| Crystal | Symmetry | Case | measured | Method | Remark | Result |
|---|---|---|---|---|---|---|
| Cu2FeGaTe4 | I-42m | - | - | r2SCAN+rVV10 | - | maximum atomic magnetic moment μ_max 3.46 μB; saturation magnetization 0.00 T; energy change from FM to the most stable non-FM ordering -30 meV per magnetic atom |
| Ti2WO6 | #136 | - | - | r2SCAN+U | - | average volume per atom 10.8 Å^3/atom |
| NaCu2ScF8 | I422 | - | - | r2SCAN+U | - | incompressibility 85 GPa |
| PdPt2Au | #51 | - | - | DFT-r2SCAN | - | average volume per atom 15.7 Å^3/atom |
| Be2Al4GeSiN8 | P1 | - | - | DFT-r2SCAN | - | net spin moment 0.00 μB per atom |
| Y2Zr4O11 | C2/m | - | - | DFT-r2SCAN | - | average volume per atom 12.2 Å^3/atom |
| CoB | #62 | double counting: fixed, bands: r2scan, kelvin: 600 | CoB (Pnma): band gap = 0 eV (a metal, no gap) | r2SCAN+DMFT at 600 K with a fixed double counting, paramagnetic | - | DMFT bandgap Eg in the PM phase 0.0 eV; DMFT quasiparticle mass enhancement m*/mb 1.28; largest persistent on-site moment along one axis in the paramagnetic DMFT solution 0.05 μB |
| NaMnOF2 | #63 | - | - | r2SCAN+U | - | calculated smallest direct band-gap energy Eg,dir 1.24 eV |
| TaS3 | P21/m | - | TaS3 (orthorhombic, C2221): band gap = 0.14 eV (Peierls (CDW) gap, low-temperature state below 215 K, resistivity vs temperature) | r2SCAN+rVV10 | - | calculated energy band gap 0.00 eV |
| TaRhZn | #107 | - | - | DFT-r2SCAN | - | net spin moment 0.00 μB per atom |
| AgCuFeAlTe4 | #25 | - | - | r2SCAN+rVV10 | - | ΔHf -0.20 eV/atom |
| SrCdAlF7 | #12 | - | - | DFT-r2SCAN | - | ΔHf -3.57 eV/atom |
| RuAl2Si | #51 | - | - | DFT-r2SCAN | - | average volume per atom 15.2 Å^3/atom |
| TiFe2Zn | Fm-3m | double counting: fixed, bands: r2scan, kelvin: 600 | - | r2SCAN+DMFT at 600 K with a fixed double counting, paramagnetic | - | DMFT bandgap Eg in the PM phase 0.0 eV; largest persistent on-site moment along one axis in the paramagnetic DMFT solution 0.75 μB; maximum DMFT instantaneous local moment √⟨m_z²⟩ 1.86 μB |
| Fe5ZrO8 | #160 | - | - | DFT-HSE06 | - | net spin moment 0.86 μB per atom |
| CuFe2SnC2O4F12 | C2/c | (001) surface | - | r2SCAN+rVV10 | may be polar | surface energy 0.58 J/m² |
| CaSO4 | #82 | - | CaSO4 (Cmcm): volume = 12.63 Å³/atom (diffraction) | DFT-r2SCAN | - | average volume per atom 24.5 Å^3/atom |
| Cu15Fe3Sc16AlTiO38N | #8 | - | - | r2SCAN+U | - | modulus of rigidity 48 GPa; Young's modulus of elasticity 131 GPa |
| YPdAs | #62 | - | - | DFT-r2SCAN | - | density 7.78 g/cm3; energy relative to the most stable decomposition products -1 meV per atom; cohesive energy per atom 5.00 eV/atom; DOS at the Fermi level 0.02 per eV per atom |
| ThTe2 | #85 | - | - | r2SCAN+rVV10 | - | average volume per atom 33.5 Å^3/atom |
| Co2Mo5N8 | #13 | - | - | DFT-r2SCAN | - | net spin moment 0.00 μB per atom |
| CoNiCu3 | R3m | - | - | DFT-r2SCAN | - | modulus of rigidity 69 GPa; Young's modulus of elasticity 184 GPa |
| Na2OsVO6 | #12 | - | - | DFT-HSE06 | - | calculated energy band gap 0.00 eV |
| Ti2RhCu2Ge2Si2 | P4/nmm | compare: mixture | - | BEEF-vdW against the same mixture relaxed again | - | formation energy from competing phases (BEEF-vdW) 73 meV per atom |
| Ba4HfIr2O12 (0001) surface | #166 | - | - | DFT-r2SCAN | - | surface energy 0.48 J/m² |
| MgGeAs2 | #156 | - | - | r2SCAN+rVV10 | - | net spin moment 0.00 μB per atom |
| Ba3Mo2As4 | #6 | - | - | DFT-r2SCAN | - | average volume per atom 29.6 Å^3/atom |
| SnPO3Cl3 | P-1 | - | - | r2SCAN+rVV10, harmonic | relaxed again to a c axis 7% shorter than its try's | r2SCAN frequency of the lowest optical mode at Γ (negative values denote imaginary frequencies) 50 cm^-1; highest Γ-point phonon frequency without LO-TO splitting (r2SCAN) 1128 cm^-1; minimum r2SCAN phonon frequency at cell-doubling zone-boundary points (negative if imaginary) 19 cm^-1; r2SCAN imaginary soft-mode frequency (most negative value, 0 if none) 0 cm^-1; r²SCAN maximum phonon frequency ω_max 1172 cm^-1; average phonon frequency ⟨ω⟩ calculated with r2SCAN 362 cm^-1 |
| HfSe6(P2Se6) | #1 | - | - | r2SCAN+rVV10 | - | net spin moment 0.00 μB per atom |
| Y4Zr4O5N4I6 | #115 | - | - | r2SCAN+rVV10 | - | density 5.19 g/cm3; energy relative to the most stable decomposition products 35 meV per atom; cohesive energy per atom 6.15 eV/atom |
| ordered CoIn0.5Al0.5O3 | #19 | - | - | r2SCAN+U | - | ΔHf -1.89 eV/atom |
| BiNi2AlO6 | #57 | - | - | r2SCAN+U+rVV10 | - | maximum atomic magnetic moment μ_max 1.23 μB; saturation magnetization 0.00 T; magnitude of the spin polarization at the Fermi level 0.00 %; energy change from FM to the most stable non-FM ordering -13 meV per magnetic atom |